Computed values

At the PET-OMAD-S (machine-learned potential) level, MoZrC2 (R-3m) shows a V/N of 11.3 Å³/atom.

At the DFT-PBEsol level, Hf3SiO8 (Cmmm) (remark: doubtful) shows a V/N of 11.1 Å³/atom.

According to DFT-PBEsol, Ta2W2GeSi7 (Pm) has a V/N of 14.1 Å³/atom.

According to DFT-PBE, ZrHfCa2O6 (P4/mmm) has a V/N of 14.0 Å³/atom.

At the DFT (r2SCAN) level, gallium(III) antimonide (GaSb) (Pm-3m) shows a V/N of 22.8 Å³/atom.

At the DFT-PBE level, AlGa3P4 (R3m) ((0001)-plane biaxial strain: -1.2%) shows a V/N of 20.5 Å³/atom.

At the EAM (force field) level, PdCoFe (Pmm2) shows a V/N of 12.7 Å³/atom.

According to DFT-PBEsol, CdHgS2 (P3m1) has a V/N of 25.2 Å³/atom.

At the MACE-MPA-0 (machine-learned potential) level, Al3ScO6 (P-3m1) shows a V/N of 10.0 Å³/atom.

Experimentally, PbCl2 (Pnma) has a volume of 25.91 Å³/atom (diffraction). At the CHGNet 0.3.0 (machine-learned potential) level, cotunnite (PbCl2) (Pnma) shows a V/N of 27.7 Å³/atom.

Experimentally, SnBr4 (P21/c) has a volume of 38.96 Å³/atom (diffraction). At the PET-MAD-S 1.6+D3(BJ) (machine-learned potential) level, SnBr4 (P21/c) shows a V/N of 36.2 Å³/atom.

According to DFT-PBE, Pt3TiSi3Ge (Pm) (+1% uniaxial deformation along [010]) has a V/N of 16.0 Å³/atom.